PBEsol gives RbInBiH [P3m1, trigonal] (same cell size and shape as RbGaBiH) a Debye temperature from elastic wave velocities of 168.2 K.
WC predicts that MgAu$_{2}$SnS$_{4}$ [I-42m, tetragonal] has a cell volume per atom of 24 Å3/atom.
MACE-MPA-0+D3(BJ) (machine-learned potential) gives HfTi$_{2}$SnS$_{8}$ [P3m1, trigonal] (pressurized to 3 GPa) a cell volume per atom of 19 Å3/atom.
r2SCAN predicts that RuCo$_{3}$NiAg$_{3}$ [P1, triclinic] (P1 chemical order, 40% hetero-pairs) has a D(E) averaged from about 0.4 eV below to about 0.4 eV above E$_{F}$ of 0.784 states/eV per atom, a near-E$_{F}$ spin polarization of -57.97 % and a largest on-site spin moment of 2.066 μ_B.
In the lab, LiNbO3 (R3c) shows a band gap of 4.0 eV (approximate). HSE06 predicts that lithium niobate [C2/m, monoclinic] has a computed energy gap of 4.5 eV.
PET-OMat-S (machine-learned potential) gives CoPt2Ni5 [I4/mmm] a wavenumber of the lowest-lying optical phonon at the Brillouin zone centre (negative if imaginary) of 98.00 cm^-1.
r2SCAN predicts that V6Cu3Ag [Amm2] (+2% biaxial strain in the (100) plane) has a cell volume per atom of 13 Å3/atom.
r2SCAN predicts that Tl$_{5}$Br$_{4}$I [C2/m, monoclinic] has a cell volume per atom of 38 Å3/atom.
LDA gives NaHTe [P4/nmm] a formation energy from the elements of -0.4 eV atom⁻¹.
CAM-B3LYP predicts that TiP$_{2}$O$_{6}$F$_{2}$ [P-3, trigonal] has a computed E$_{g}$ (direct) of 7.913 eV.
Measurements on Se (P21/c) find a volume of 29.25 Å³/atom (150 K, diffraction). vdW-DF2 gives Se [R-3m] a cell volume per atom of 31 Å3/atom.
PET-OMat-S (machine-learned potential) predicts that ZrNbN [P4/nmm, tetragonal] has an elastic tensor component C$_{44}$ of 89.83 GPa, a Poisson's ratio (Voigt–Reuss–Hill average) of 0.295, a longitudinal sound velocity v$_{l}$ (polycrystalline) of 6.521 km/s, a polycrystalline transverse sound velocity of 3.514 km/s and a Debye temperature from elastic wave velocities of 477.9 K.
N12-SX gives K$_{3}$NiO$_{2}$ [P4$_{2}$/mnm, tetragonal] a computed energy gap of 3.0 eV.
PET-MAD-S 1.6 (machine-learned potential) gives Ba3LaTa4Ir4 [I4mm] (remark: without LO-TO splitting) a highest optical phonon frequency at Γ of 213 cm^-1.
PET-OMAD-S (machine-learned potential) gives La$_{4}$Al$_{3}$ [R-3, rhombohedral] a G$_{Hill}$ of 15.31 GPa, a Young's modulus (Voigt–Reuss–Hill average) of 41.59 GPa, an elastic tensor component C$_{11}$ of 85.00 GPa, an elastic tensor component C$_{12}$ of 38.65 GPa, an elastic tensor component C$_{13}$ of 22.50 GPa and an elastic tensor component C$_{33}$ of 102.5 GPa.
MACE-MPA-0 (machine-learned potential) gives Rb$_{2}$SrSn$_{2}$Se$_{4}$ [C2/m, monoclinic] (remark: without LO-TO splitting) a highest optical phonon frequency at Γ of 194 cm^-1.
HSE06 gives RbCr$_{5}$S$_{8}$ [C2/m, monoclinic] (+1.5% equibiaxial strain in (001)) a computed energy gap of 1.6 eV.
PET-OMAD-S (machine-learned potential) predicts that orthorhombic CoReO4 [#65] has a cell volume per atom of 10 Å3/atom.
LDA predicts that Ge$_{3}$Sn$_{5}$ [Fmm2, orthorhombic] (remark: doubtful: it includes the strain energy of another functional's geometry) has a formation energy from the elements of 0.0 eV atom⁻¹.
r2SCAN predicts that BaPbHfNbO$_{6}$ [P4/nmm, tetragonal] has a cell volume per atom of 14 Å3/atom.
HSE06 predicts that Nb$_{11}$W [Immm, orthorhombic] (pressurized to 5 GPa) has a D(E) averaged from about 0.4 eV below to about 0.4 eV above E$_{F}$ of 1.060 states/eV per atom.
LC-ωPBE predicts that Bi$_{3}$O$_{4}$At [P4/mmm, tetragonal] has a computed E$_{g}$ (direct) of 6.640 eV and a median optical excitation energy of 10.98 eV.
optB88-vdW gives LaAu2ZnPb [P4/nmm] a computed energy gap of 0.0 eV.
r2SCAN predicts that V3GaO8 [Cm] (no spin) has an a-axis lattice constant of 11.83 Å, a b lattice parameter of 3.676 Å, a unit cell dimension c of 6.438 Å, a density of 4.341 g/cm3 and an average nearest-neighbor distance ⟨d$_{NN}$⟩ of 1.790 Å.
optB88-vdW predicts that Nb$_{3}$Cr$_{2}$ [I4/mmm, tetragonal] (remark: doubtful: it includes the strain energy of another functional's geometry) has a formation energy from the elements of 0.1 eV atom⁻¹.
r²SCAN0 predicts that AuAlSnSe4 [I-4] has a strong-absorption onset (α = 10 μm⁻¹) of 2.967 eV, a R at 589 nm of 22.81 %, a real refractive index (589 nm) of 2.829, an optical extinction coefficient at a wavelength of 589 nm of 0.000, a real refractive index (193 nm) of 2.288 and an optical extinction coefficient at a wavelength of 193 nm of 1.558.
MACE-MPA-0 (machine-learned potential) gives Ba$_{2}$AuO$_{2}$I [R-3m, rhombohedral] a formation energy from the elements of -2.0 eV atom⁻¹.
r²SCAN+D3(BJ) gives HfSe2 [Pa-3] a formation energy from the elements of -1.3 eV atom⁻¹.
LDA predicts that RuAs$_{4}$ [C222$_{1}$, orthorhombic] has a wavenumber of the lowest-lying optical phonon at the Brillouin zone centre (negative if imaginary) of 96.92 cm^-1.
r2SCAN predicts that Sr$_{2}$Rh$_{4}$NiBi$_{3}$ [P-4m2, tetragonal] has a magnetization M of 0.1 μB/atom.
LDA predicts that Ti$_{2}$HgBr$_{4}$ [C2/m, monoclinic] (remark: doubtful: it includes the strain energy of another functional's geometry) has a formation energy from the elements of -1.2 eV atom⁻¹.
LDA gives Cs$_{2}$HfF$_{4}$I$_{2}$ [I4/mmm, tetragonal] a cell volume per atom of 30 Å3/atom.